First-principles data

According to DFT (PBEsol), HfMn$_{2}$Cu$_{3}$ [P4/mmm, no. 123] has a DOS within ~0.4 eV of E$_{F}$ of 0.946 states/eV per atom, a highest Gamma-point phonon wavenumber of the calculated cell of 264.8 1/cm and a maximum local spin moment of 3.296 μ_B. According to WC, HfRuSi [Pnma, no. 62] has a DOS within ~0.4 eV of E$_{F}$ of 0.447 states/eV per atom. At the HISS level, Cd3Zn8 [C2/m] (on the lattice of Au3Zn8) shows a DOS within ~0.4 eV of E$_{F}$ of 0.255 states/eV per atom. According to r2SCAN meta-GGA, AlB$_{7}$P$_{6}$As$_{2}$ [P3m1, no. 156] has a DOS within ~0.4 eV of E$_{F}$ of 0.145 states/eV per atom. According to vdW-DF2, 4Hc-TaSe$_{2}$ [P6$_{3}$mc, no. 186] has a DOS within ~0.4 eV of E$_{F}$ of 0.721 states/eV per atom. At the DFT (PBEsol) level, W$_{6}$Si$_{3}$C$_{2}$N [P2, no. 3] (-0.5% biaxial strain in the (001) plane) shows a DOS within ~0.4 eV of E$_{F}$ of 0.465 states/eV per atom, an energy difference ΔE with respect to the unstrained lattice of 0.846 meV/atom and an average in-plane stress (tensile positive) of -2.318 GPa. At the r2SCAN+D3(BJ) level, Sn$_{4}$S$_{5}$Se$_{2}$Te [P3m1, no. 156] (-2.25% uniaxial strain along [11-20], other dimensions held) shows a DOS within ~0.4 eV of E$_{F}$ of 0.141 states/eV per atom, an energy difference ΔE with respect to the unstrained lattice of 4.822 meV/atom and an axial stress under uniaxial loading (tensile positive) of -2.663 GPa. According to rev-vdW-DF2, NbSTe [Cm, no. 8] (at 6 GPa) (remark: doubtful: the average over energy may be far from the value at the Fermi level itself, and can even change the other way) has a DOS within ~0.4 eV of E$_{F}$ of 0.683 states/eV per atom. At the r2SCAN-L level, UAu2 [Cmmm] (+1% biaxial strain in the (001) plane) (remark: doubtful: the cells may be in different spin or electronic states, so their differences needn't come from the stated change) shows a DOS within ~0.4 eV of E$_{F}$ of 1.266 states/eV per atom and a maximum local spin moment of 2.817 μ_B. Measurements on unstrained UAu2 (P6/mmm) find an ordered moment of 1 μB (for U, 2 K, magnetometry and neutron diffraction). At the BEEF-vdW level, Sc8AsPBi6 [Immm] shows a DOS within ~0.4 eV of E$_{F}$ of 0.305 states/eV per atom. At the r2SCAN meta-GGA level, Co$_{2}$AlInO$_{8}$ [P-1, no. 2] (no spin) shows a DOS within ~0.4 eV of E$_{F}$ of 0.795 states/eV per atom and a total energy with respect to the ferromagnetically initialised solution of 404.4 meV per Co atom. According to HSE06 hybrid DFT, CrTa4NbB6 [P2/m] has a DOS within ~0.4 eV of E$_{F}$ of 0.207 states/eV per atom.